When trigonal GaSc₂N₃ (space group #164) is calculated with PBEsol (remark: doubtful: it includes the strain energy of another functional's geometry), the ΔE_f is -1.43 eV/atom.
We ran PET-OMAD-S (machine-learned potential) on a (100) slab of tetragonal SrCu₂Sb₂ (space group #129) (t_film = 4.5 Å) and found that its surface energy σ is 0.60 J/m2.
We ran PBEsol on a neutral vacant Ge site (Va_Ge) (next to 1 Ge and 3 Si) in monoclinic Ge₃Si₅ (space group #8) (supercell of 32 atoms, under germanium-rich conditions) (remark: doubtful: it includes the strain energy of another functional's geometry) and found that its defect formation enthalpy ΔH_f is 2.56 eV.
We ran LDA on the (010) surface of SnS (space group Pnma) (6.0 Å film) and found that its ionization potential (IP) is 4.97 eV. Experiment gives SnS (Pnma) an ionisation energy of 4.71 eV (single crystal, 300 K, XPS).
When a freestanding sheet of 3R-WS₂ (1-layer-thick film) is calculated with r2SCAN, the calculated E_g is 1.97 eV. Experiment gives WS2 (R3m) a band gap of 2.56 eV (film, 1 layer, UPS and inverse photoemission).
We ran PBE on orthorhombic MgZrNi₂In (space group #65) and found that its calculated E_g is 0.00 eV.
We ran HSE06@PBE on orthorhombic Ga₂PAs (space group #26) and found that its calculated lowest direct band-gap energy E_dir is 1.627 eV. Experiment gives GaP0.5As0.5 (alloy, F-43m) a smallest direct gap of 2.04 eV (polycrystal, 1e+17 carriers per cm³, 300 K, electroreflectance).
When a Ge atom occupying a Si lattice site (Ge_Si) in tetragonal La₂FeCoSi₂ (space group #115) (1 of 8 replaced) is calculated with PBE, the energy of substitution is 0.29 eV.
We ran rev-vdW-DF2 on TiIrBr6 (space group C2/c) and found that its average nearest-neighbor distance around Ti (CN = 6) is 2.581 Å.
When a neutral Se vacancy (site 2 of 3) in W2SSe3 (space group Pmn21) (24-atom cell) is calculated with HSE06, the calculated largest E_g near the Fermi energy is 1.098 eV and the calculated highest occupied to lowest unoccupied eigenvalue gap is 1.098 eV.
When a freestanding sheet of monoclinic WMoS₄ (space group #6) (1-layer-thick film) is calculated with PET-OMAD-S+D3(BJ) (machine-learned potential), the energy of cleavage is 0.90 J/m2.
When orthorhombic Ti₃Cu₂Al (space group #59) is calculated with LDA, the lattice parameter a is 2.813 Å, the lattice parameter b is 8.350 Å, the c is 7.192 Å, the density is 5.853 g/cm3, the avg. NN distance r_NN is 2.575 Å and the separation of the closest pair of atoms is 2.477 Å.
When a (010) slab of orthorhombic HfTiN (space group #65) (t_film = 7.5 Å) is calculated with PBEsol, the surface energy σ is 2.83 J/m2.
When a freestanding sheet of orthorhombic PdS₂ (space group #61) (1-layer-thick film) is calculated with PET-OMAD-S (machine-learned potential) (remark: doubtful: it includes the strain energy of another functional's geometry), the ΔE_f is -0.30 eV/atom.
When HfTiSi2C4 (space group P3m1) is calculated with PBE (remark: without LO-TO splitting), the highest optical phonon frequency at Γ is 801 1/cm.
When a (110) slab of cubic GaN (t_film = 7.9 Å) is calculated with PBEsol+D3, the electron affinity χ is 4.10 eV. Measurements on GaN (P63mc) find an electron affinity of 4.1 eV.
When a neutral vacant Se site (Va_Se) (site 1 of 7) in trigonal TiZr₃SSe₇ (space group #156) (calculated in a cell of 36 atoms) is calculated with PBE+D3(BJ), the density of electronic states g(E) within roughly 0.4 eV on either side of the Fermi level is 0.316 states/eV per atom.
We ran rSCAN on a neutral Au-on-In antisite (Au_In) in triclinic AuIn₂Sb₂ (space group #2) (relative to the pure elements, supercell of 30 atoms) (remark: doubtful: it includes the strain energy of another functional's geometry) and found that its defect formation enthalpy ΔH_f is 0.10 eV.
We ran PBEsol on rhombohedral Hf₂PtNiSn₂ (space group #160) and found that its calculated E_g is 0.59 eV.
When the (001) surface of FeSiO3 (space group C2/c) (5.0 Å film) is calculated with r2SCAN+rVV10, the electron affinity χ is 4.63 eV.
When rhombohedral GaIn₃O₆ (space group #146) is calculated with MACE-MPA-0 (machine-learned potential), the V/N is 12.3 A^3/atom.
When a (001) slab of tetragonal Fe₂As (space group #129) (t_film = 5.8 Å) is calculated with LDA, the magnetic moment per atom is 1.17 Bohr magnetons per atom.
When alpha-TiO (space group C2/m) is calculated with PBEsol, the separation of the closest pair of atoms is 1.969 Å.
When monoclinic Cd₃SSeTe (space group #8) is calculated with Stillinger-Weber (force field), the V/N is 28.6 A^3/atom.